Computed values

PET-OMAD-S (machine-learned potential) predicts that Al2Ga3BAs6 in P3m1 has an E_f of -0.20 eV atom⁻¹. PBEsol gives InGeO3 in P-31m an E_f of -1.57 eV atom⁻¹. r2SCAN predicts that HfTi5N6 in P4/mmm has an E_f of -1.92 eV atom⁻¹. RPA@r2SCAN gives GaTi2 in I4/mmm an E_f of -0.39 eV atom⁻¹. Experimentally, GaTi2 (P63/mmc) has a formation enthalpy of -117 kJ/mol (powder, 298 K, direct synthesis calorimetry). MS2 gives half-Heusler NbCoSb in F-43m an E_f of -0.29 eV atom⁻¹. RPA@r2SCAN predicts that W4Ti in R-3m has an E_f of -0.06 eV atom⁻¹. r2SCAN gives Bi3Sn2Hf4Sb3 in Fmm2 an E_f of -0.24 eV atom⁻¹. PET-OMat-S (machine-learned potential) predicts that LaZrGe in P4/nmm has an E_f of -0.66 eV atom⁻¹. r2SCAN-L predicts that HfTiZr4N6 in P3m1 (remark: doubtful: it includes the strain energy of another functional's geometry) has an E_f of -1.86 eV atom⁻¹. LDA gives Ag5Hf in P4/mmm (remark: doubtful: it includes the strain energy of another functional's geometry) an E_f of 0.03 eV atom⁻¹. PET-OMat-S (machine-learned potential) predicts that Zn2CuAg in Pmmn has an E_f of -0.05 eV atom⁻¹. r2SCAN+rVV10 gives GaTi4B2S in P-6m2 an E_f of -0.88 eV atom⁻¹. SCAN gives RuLa3Sb in Pm-3m an E_f of -0.66 eV atom⁻¹. PBEsol predicts that ScLuGe2O7 in C2 has an E_f of -2.62 eV atom⁻¹. HSE06 gives Fr2Rb6TeSe3 in Fmm2 an E_f of -1.11 eV atom⁻¹. LDA predicts that Zn3BeS2Se2 in Pm (remark: doubtful: it includes the strain energy of another functional's geometry) has an E_f of -0.78 eV atom⁻¹. N12 gives Al4PtNi3 in Pmmm an E_f of -0.76 eV atom⁻¹. PET-OMAD-S+D3(BJ) (machine-learned potential) predicts that BiSeCl (bismuth selenochloride) in P63mc has an E_f of -0.70 eV atom⁻¹. PBEsol+D3(BJ) gives Ag2NaKSe2 in P-3m1 (remark: doubtful: it relaxed to a cell whose proportions differ from the given one's by over 8%) an E_f of -0.61 eV atom⁻¹. PBEsol predicts that Cs2P2SO5 in Imm2 has an E_f of -1.96 eV atom⁻¹. r2SCAN predicts that TiZr2Zn3N6 in P31m has an E_f of -1.08 eV atom⁻¹. SOGGA11 gives CoNbGe in P63mc an E_f of -0.57 eV atom⁻¹. r2SCAN predicts that LiK2AgO2 in I4/mmm has an E_f of -1.19 eV atom⁻¹. PBEsol predicts that Pb2SbBr in R-3m has an E_f of -0.39 eV atom⁻¹. PBEsol gives Au2AgIn in P4/mmm an E_f of -0.13 eV atom⁻¹. r2SCAN+rVV10 gives BaZrN2 in P4/nmm (remark: doubtful: it includes the strain energy of another functional's geometry) an E_f of -1.65 eV atom⁻¹. PBEsol predicts that Mg6S2Te3Se in Cm has an E_f of -1.04 eV atom⁻¹. vdW-DF2 gives SnHgPbS3 in P3m1 an E_f of -0.41 eV atom⁻¹. HSE06 gives ZnMg6Se3Te4 in R3m an E_f of -1.11 eV atom⁻¹. PBEsol+D3 gives Ga7P3As4 in R3m (remark: doubtful: it includes the strain energy of another functional's geometry) an E_f of -0.35 eV atom⁻¹. PBEsol gives SrYCd4 in I-4m2 an E_f of -0.20 eV atom⁻¹. SG4 predicts that K2CuI in Cmcm has an E_f of -0.47 eV atom⁻¹.